Calculated properties

We ran r²SCAN on Zr4Ir3Pd (Pm) and found that its cell volume per atom is 18.5 Å³ per atom.
When Mn2MgTe4 (Fd-3m, cubic) is calculated with r2SCAN+rVV10, the quadrupole asymmetry parameter for tellurium is 0.00.
When BaC2 (C2/c, monoclinic) is calculated with GW (G0W0@r2SCAN), the calculated E_g^dir is 4.39 eV, the renormalisation factor Z at the valence-band maximum is 0.77, the QP weight at the CBM is 0.83, the calculated E_g^SOC is 4.28 eV and the calculated lowest direct bandgap including spin-orbit interaction is 4.39 eV.
We ran r²SCAN on Sc4Mg3Rh (P4/mmm) and found that its first-neighbor distance r(Sc–Rh) is 2.80 Å and its first-neighbor distance r(Sc–Mg) is 3.12 Å.
When MnZn3Se4 (I-42m, tetragonal) is calculated with r²SCAN, the net spin moment is 0.00 Bohr magnetons per atom.
We ran r²SCAN on Pd5Cd (Cmmm) and found that its d_NN(Pd–Pd) is 2.76 Å and its first-neighbor distance r(Pd–Cd) is 2.79 Å.
We ran r²SCAN on ZnVMg14 (P-6m2, hexagonal) and found that its largest magnetic moment from the spin density integrated over an atomic sphere is 3.07 Bohr magnetons.
We ran r²SCAN on MoSrO4 (Cmcm, orthorhombic) and found that its rate of change of the band gap with pressure is -24.3 meV/GPa, its calculated band gap volume deformation potential is 1.18 eV, its calculated direct-gap volume deformation potential a_V is 1.18 eV and its bulk modulus B is 48.6 GPa. Experiment gives MoSrO4 (I41/a) a bulk modulus of 73 GPa (from elastic constants compiled in Landolt-Börnstein).
We ran r²SCAN on Tl3OAt (P63/mmc, hexagonal) and found that its E_g (r2SCAN, no SOC) is 1.39 eV.
We ran r²SCAN on Cu5Ge (R32, rhombohedral) and found that its d_NN(Cu–Cu) is 2.56 Å and its first-neighbor distance r(Cu–Ge) is 2.57 Å.
When BaK2SbF (P4/mmm, tetragonal) is calculated with r2SCAN+rVV10, the Sb 5p PDOS per atom integrated over occupied states is 4.8, the occupied Sb 5p band centre relative to the VBM is -0.99 eV, the F 2p PDOS per atom integrated over occupied states is 5.7 and the occupied F 2p band centre relative to the VBM is -6.46 eV.
We ran r²SCAN on Pb3GeO5 (P21, monoclinic) and found that its bulk/shear modulus ratio is 1.20, its longitudinal elastic wave velocity (v_l) is 2.78 km/s, its transverse elastic wave velocity v_t is 1.75 km/s, its Debye velocity is 1.93 km/s, its characteristic Debye temperature Θ is 222 K and its κ_ph,min is 0.52 W/m·K.
When Co3ZnCa8Si8O28 (P-4, tetragonal) is calculated with r2SCAN+U, the first-neighbor distance r(Si–O) is 1.60 Å, the first-neighbor distance r(Zn–O) is 1.93 Å, the first-neighbor distance r(Co–O) is 1.95 Å and the first-neighbor distance r(Ca–O) is 2.39 Å.
We ran r²SCAN on YRhP (I41md) and found that its formation energy is -1.40 eV per atom.
We ran r²SCAN on ZnCa2Ba (P4/mmm, tetragonal) and found that its reflection dip wavelength λ_dip is 620 nm and its reflectance at the dip minimum is 56 %.
We ran r²SCAN on CaSi2 (I41/amd, tetragonal) and found that its ω_p is 4.08 eV, its √⟨v_F²⟩ is 7.12 ×10⁵ m/s, its product of resistivity and mean free path is 22.0 ×10⁻¹⁶ Ω m², its lowest plasma frequency ω_p is 3.17 eV, its largest intraband plasma frequency is 4.46 eV and its electrical resistivity times electron mean free path (ρ·λ) for transport along the best axis is 19.2 ×10⁻¹⁶ Ω m².
We ran r2SCAN+rVV10 on GaLiNa2Br4 (Imma, orthorhombic) and found that its first-neighbor distance r(Li–Br) is 2.86 Å, its first-neighbor distance r(Na–Br) is 2.88 Å and its first-neighbor distance r(Ga–Br) is 3.02 Å.
We ran r²SCAN on Lu2O2Se (P-3m1, trigonal) and found that its conduction-band effective mass is 0.46 m_0.
When Zn4Au2Ni3 (C2/m, monoclinic) is calculated with r²SCAN, the mean atoms-in-molecules (AIM) basin volume for Ni is 12.1 Å^3, the mean atoms-in-molecules (AIM) basin volume for Au is 18.8 Å^3 and the mean atoms-in-molecules (AIM) basin volume for Zn is 11.2 Å^3.
When NbNiRuPt (Pmmm) is calculated with r²SCAN, the Pt 5d PDOS per atom integrated over occupied states is 8.8 and the barycentre of the filled part of the Pt 5d band referenced to the Fermi energy is -4.30 eV.
We ran r2SCAN+rVV10 on ZnLa5Te4 (I4/m, tetragonal) and found that its interband part of Im ε(ω) at a photon energy of 3 eV is 5.0 and its interband part of Im ε(ω) at a photon energy of 5 eV is 7.5.
When IrMn3La2Si4 (P-4m2, tetragonal) is calculated with r²SCAN, the magnetic polarization J is 0.23 T and the spin polarization at the Fermi level is 24 %.
We ran r2SCAN+rVV10 on BCl3 (P63/m) and found that its bulk/shear modulus ratio is 1.58, its longitudinal elastic wave velocity (v_l) is 2.76 km/s, its transverse elastic wave velocity v_t is 1.62 km/s, its Debye velocity is 1.79 km/s, its characteristic Debye temperature Θ is 183 K and its κ_ph,min is 0.39 W/m·K.
When Ga2CdPo4 (I-4, tetragonal) is calculated with r2SCAN+rVV10, the hole effective mass m_h* in the (001) plane is 0.38 m_0 and the c-axis hole effective mass is 0.46 m_0.